{"formula": "Mg3Y3ZnSi2", "sg": "P-62m", "xc": "hybrid DFT (HSE06)", "electronic DOS in a window of about ±0.2 eV centered on the Fermi energy [states/eV per atom]": 0.421}
{"formula": "ScMo5", "sg": "P4/mmm", "xc": "DFT (PBEsol)", "second-order elastic constant C33 [GPa]": 301.4, "second-order elastic constant C44 [GPa]": 79.86, "direction-averaged Drude plasma frequency [eV]": 5.517, "free-carrier plasma energy in the ab plane [eV]": 6.199, "Drude plasma frequency for light polarized along c [eV]": 3.803, "orientation-averaged ρλ product [10⁻¹⁶ Ω m²]": 8.883}
{"formula": "MgHgSiGeP4", "sg": "I-4", "xc": "GLLB-SC", "directionally averaged hole effective mass (harmonic mean) [mₑ]": 0.338}
{"formula": "SrIrF₆", "sg": "R3̄, no. 148", "xc": "DFT (r2SCAN)", "remark": "doubtful: it relaxed to a cell whose proportions differ from the given one's by over 8%", "enthalpy of formation [eV per atom]": -2.65}
{"formula": "PbAt₂", "sg": "P6₃mc, no. 186", "xc": "rVV10", "remark": "doubtful: the cell may not be fully relaxed; without LO-TO splitting", "top zone-centre optical mode [cm-1]": 106}
{"formula": "La₂Rh", "sg": "Fm3̄m, no. 225", "xc": "hybrid DFT (HSE06)", "remark": "without LO-TO splitting", "top zone-centre optical mode [cm-1]": 92}
{"formula": "ScPdPtZn", "sg": "F4̄3m, no. 216", "xc": "DFT (r2SCAN)", "mean atomic volume [Å³ per atom]": 15.8}
{"formula": "Ca₃AsBr₃", "sg": "Pm3̄m, no. 221", "xc": "DFT (PBEsol)", "enthalpy of formation [eV per atom]": -1.89}
{"formula": "ZrTiAg", "sg": "P4/nmm, no. 129", "xc": "DFT (PBEsol)", "lowest zone-center optical phonon frequency (negative if imaginary) [cm-1]": 78.58, "ab-plane electron-phonon resistivity at 300 K [micro-ohm cm]": 27.39, "phonon resistivity ρph parallel to c at T = 300 K [micro-ohm cm]": 33.75, "electron-phonon coupling strength λ": 0.425, "electron MFP at 300 K [nm]": 5.330}
{"formula": "BaAgSn", "sg": "P63/mmc", "xc": "hybrid DFT (HSE06)", "calculated band gap [eV]": 0.00}
{"formula": "Zn₂SeTe", "sg": "P4̄m2, no. 115", "xc": "Stillinger-Weber (force field)", "mean atomic volume [Å³ per atom]": 25.6}
{"formula": "InGa₅Sb₆", "sg": "P4̄m2, no. 115", "xc": "DFT (PBEsol)", "enthalpy of formation [eV per atom]": -0.10}
{"formula": "As₂O₂Se", "sg": "I4/mmm, no. 139", "xc": "DFT (PBEsol)", "mean atomic volume [Å³ per atom]": 13.9}
{"formula": "MgZnSe₂", "sg": "R3m, no. 160", "case": "-1.5% biaxial strain in the (0001) plane", "xc": "PET-OMat-S (machine-learned potential)", "average lattice thermal conductivity at 300 K [W m⁻¹ K⁻¹]": 12.61, "phonon thermal conductivity perpendicular to the c-axis at 300 K [W m⁻¹ K⁻¹]": 12.97, "lattice thermal conductivity κL along c at 300 K [W m⁻¹ K⁻¹]": 11.88, "isotopically pure lattice thermal conductivity κ_pure at 300 K, averaged over x, y and z [W m⁻¹ K⁻¹]": 13.30}
{"formula": "Ba₂ScBiO₆", "sg": "Fm3̄m, no. 225", "xc": "DFT (PBEsol)", "remark": "doubtful", "directionally averaged hole effective mass (harmonic mean) [mₑ]": 1.123}
{"formula": "MgCd₅HfO₈", "sg": "Immm, no. 71", "xc": "DFT (r2SCAN)", "theoretical density [g/cm^3]": 7.440, "average nearest-neighbor distance ⟨dNN⟩ [Å]": 2.201, "a-axis length [Å]": 6.473, "b lattice parameter [Å]": 6.626, "unit-cell parameter c [Å]": 9.293, "average distance between Mg and its 6 nearest neighbours [Å]": 2.228}
{"formula": "Ba2Cu2Cd2S5", "sg": "C2/m", "case": "+1% uniaxial strain along [001]", "xc": "PET-OMAD-S+D3(BJ) (machine-learned potential)", "strain energy per atom [meV per atom]": 0.523, "uniaxial stress (+ tensile, − compressive) [GPa]": 0.782}
{"formula": "Mn₃Ir", "sg": "Pm3̄m, no. 221", "xc": "optB88-vdW", "calculated band gap [eV]": 0.00, "experiment": "Mn3Ir (L12 (AuCu3 type), Pm-3m): band gap 0 eV (metallic, no gap)"}
{"formula": "LaY₃C₈", "sg": "Immm, no. 71", "xc": "MACE-MPA-0 (machine-learned potential)", "G_Hill [GPa]": 31.81, "modulus of elasticity (Hill average) [GPa]": 86.49, "highest Gamma-point phonon wavenumber of the calculated cell [cm-1]": 1673, "mixing enthalpy with respect to I4/mmm YC₂ and I4/mmm LaC₂ [meV per atom]": 32.23, "Poisson's ratio νH in the Hill approximation": 0.359, "speed of sound (longitudinal, polycrystalline) [km/s]": 5.572}
{"formula": "TiSiC2", "sg": "P3m1", "xc": "TASK", "calculated band gap [eV]": 1.41}
{"formula": "Rh₂PtIn", "sg": "I4/mmm, no. 139", "xc": "SCAN", "remark": "doubtful: it includes the strain energy of another functional's geometry", "enthalpy of formation [eV per atom]": -0.23}
{"formula": "MgAu₂Sn", "sg": "Fm3̄m, no. 225", "xc": "hybrid DFT (HSE06)", "remark": "without LO-TO splitting", "top zone-centre optical mode [cm-1]": 179}
{"formula": "Cd2B", "sg": "P-3m1", "case": "on the lattice of Mg2B", "xc": "SCAN+rVV10", "electronic DOS in a window of about ±0.2 eV centered on the Fermi energy [states/eV per atom]": 0.282}
{"formula": "bcc vanadium", "case": "started as bcc", "xc": "hybrid DFT (HSE06)", "electronic DOS in a window of about ±0.2 eV centered on the Fermi energy [states/eV per atom]": 1.172, "mean carrier speed at the Fermi energy [10⁵ m/s]": 6.303}
{"formula": "Nb₆MoSn", "sg": "Pm3̄, no. 200", "xc": "optB88-vdW", "remark": "doubtful", "electronic DOS in a window of about ±0.2 eV centered on the Fermi energy [states/eV per atom]": 0.699}
{"formula": "Cs2TeBr4I2", "sg": "I4/mmm", "xc": "PET-OMat-S (machine-learned potential)", "enthalpy of formation [eV per atom]": -1.15}
{"formula": "manganese metagermanate ilmenite", "xc": "DFT (r2SCAN)", "enthalpy of formation [eV per atom]": -1.90}
{"formula": "Mg₂Zn₂STe₃", "sg": "Pmm2, no. 25", "xc": "PBEsol0+SOC", "remark": "without LO-TO splitting", "top zone-centre optical mode [cm-1]": 344}
{"formula": "RhSn", "sg": "P6₃/mmc, no. 194", "xc": "SG4", "mean atomic volume [Å³ per atom]": 18.7, "experiment": "RhSn (P213): volume 16.90 Å³/atom (diffraction)"}
{"formula": "strontium carbonate", "sg": "R3m, no. 160", "xc": "BEEF-vdW", "remark": "without LO-TO splitting", "top zone-centre optical mode [cm-1]": 1391, "experiment": "SrCO3 (Pnma): highest zone-centre phonon 1546 cm⁻¹ (298 K, Raman spectroscopy)"}
{"formula": "Ba₂AuP", "sg": "Fm3̄m, no. 225", "xc": "DFT (PBEsol)", "electron band mass [mₑ]": 0.13}
{"formula": "Pb3CdSn2Se6", "sg": "Amm2", "xc": "DFT (PBEsol)", "electronic DOS in a window of about ±0.4 eV centered on the Fermi energy [states/eV per atom]": 0.079}